First-principles data

Calculations on the neutral copper vacancy in CuRh₂Se₄ in I4₁/amd (28-atom cell) with DFT-r2SCAN yield a DOS within ~0.4 eV of EF of 0.514 states/eV per atom.

Calculations on the (010) surface of CdSb-type ZnAs (7.3 Å film) with DFT-PBE yield an electron affinity of 3.82 eV.

With DFT-PBE, we obtain for the (110) surface of α-CuInSe₂ (4.2 Å film) an E_vac − E_VBM of 5.30 eV. Experimentally, CuInSe2 (I-42d) has an ionisation energy of 5.65 eV (single crystal, (011) face, photoelectron spectroscopy).

With PBEsol+U, we obtain for the (010) surface of SrCuFeO₃ in Amm2 (7.9 Å film) an E_vac − E_VBM of 4.09 eV.

With rev-vdW-DF2, we obtain for the neutral titanium vacancy in TiPt₂Se₆ in P3̄m1 (36-atom cell) (remark: doubtful: the average over energy may be far from the value at the Fermi level itself, and can even change the other way) a DOS within ~0.4 eV of EF of 0.297 states/eV per atom.

With DFT-PBEsol, we obtain for the (110) surface of CoNiCu in I4mm (5.3 Å film) a total magnetic moment per atom of 0.82 μB per atom.

Calculations on a neutral Mg vacancy (next to 3 S and 1 Se) in Mg4S2SeTe in P3m1 (32-atom cell, from the pure elements) with DFT-PBE yield a ΔEf of 4.81 eV.

With DFT-PBEsol, we obtain for niobium on the molybdenum site (site 2 of 2) in W₄Mo₃N₇ in P6̄m2 (11.1% Nb) a DOS within ~0.4 eV of EF of 0.514 states/eV per atom.